DFT results

Na2TlBO3 in P21/m was studied in r2SCAN, where its theoretical density equals 5.41 g/cm^3 and its cohesive energy (E_coh) equals 4.61 eV per atom.
Within at 1064 nm, r2SCAN carried to HSE06's gap by Miller's rule, Pb(BF4)2 in P-4 (wavelength: 1064) is found to have a d_eff (1064 nm, best phase-matching direction) of 0.56 pm/V, a phase-matched figure of merit d_eff²/n³ at 1064 nm of 0.10 pm²/V², a powder SHG coefficient at 1064 nm of 0.52 pm/V and a maximum SHG coefficient d for parallel pump and harmonic polarizations at 1064 nm of 0.71 pm/V.
Within r2SCAN+rVV10, SrSn2BrF5 in P4mm is found to have an E_f of -2.80 eV per atom.
TlAuO2 in I-42d, no. 122 was studied in PBEsol, where its net spin moment equals 0.00 Bohr magnetons per atom.
Within HSE06, CsCuZrSe3 in Cmcm, no. 63 is found to have a calculated band gap of 1.01 eV.
Within r2SCAN, monoclinic sodium yttrium chloride in P2_1/c, no. 14 (remark: without LO-TO splitting) is found to have a highest-frequency Γ mode without LO–TO splitting of 275 1/cm.
LaRu4P12 in Im-3 was studied in r2SCAN, where its E_f equals -0.77 eV per atom.
Within r2SCAN+rVV10, Cs2LiSbS4 in I-42m, no. 121 is found to have an atomic volume of 29.7 Å3/atom.
Within PBEsol, sodium tetrathioarsenate in Pmn2_1, no. 31 is found to have an E_f of -0.74 eV per atom.
Within r2SCAN+rVV10, Cs3BiO3 in P2_13, no. 198 is found to have a net spin moment of 0.00 Bohr magnetons per atom.
CuIn2Te3Br in P1, no. 1 was studied in r2SCAN+rVV10, where its E_f equals -0.41 eV per atom.
BaRh3Ga2 in P6/mmm was studied in anisotropic Eliashberg theory in PBEsol, where its superconducting critical temperature T_c (anisotropic Migdal–Eliashberg) equals 1.0 K.
cesium strontium iodide in Pm-3m, no. 221 was studied in r2SCAN, where its net spin moment equals 0.00 Bohr magnetons per atom.
Within r2SCAN+rVV10, selenious anhydride in P2_1, no. 4 is found to have an E_f of -0.70 eV per atom. Measurements on SeO2 (tetragonal, P42/mbc) find a formation enthalpy of -225.1 kJ/mol (298 K).
Within r2SCAN, Ti2BS in P63/mmc is found to have a theoretical density of 4.33 g/cm^3, a formation energy with respect to competing phases of 62 meV/atom, a cohesive energy (E_coh) of 5.85 eV per atom and an electronic DOS g(E_F) of 0.53 per eV per atom.
Within r2SCAN+rVV10, KSnAs in P63mc is found to have an atomic volume of 31.0 Å3/atom. In experiments on it, the volume is 31.13 Å³/atom (diffraction).
Ba3TcN3 in P6_3/m, no. 176 was studied in r2SCAN+rVV10, where its E_f equals -0.84 eV per atom.
Within r2SCAN, NaLiBa2Sb2 in Pmn21 is found to have a calculated band gap of 1.01 eV.
Within LDA, K2CdI2F2 in I4/mmm, no. 139 is found to have an atomic volume of 24.5 Å3/atom.
Within PBE, Ce2BeSi3 in P-6m2, no. 187 is found to have a net spin moment of 0.00 Bohr magnetons per atom.
Within r2SCAN+rVV10, Ca3LaPd4N4 in P4/mmm, no. 123 is found to have a maximum Drude plasma frequency of 6.33 eV and an ω_p,max/ω_p,mid of 4.1.
La2MgSn2 in P4/mbm, no. 127 was studied in r2SCAN, where its atomic volume equals 30.4 Å3/atom.
Mg2NbN3 in P-1, no. 2 was studied in r2SCAN, where its calculated minimum direct band gap equals 1.72 eV.
hexagonal KW3O9 in P6/mmm, no. 191 was studied in r2SCAN, where its net spin moment equals 0.00 Bohr magnetons per atom.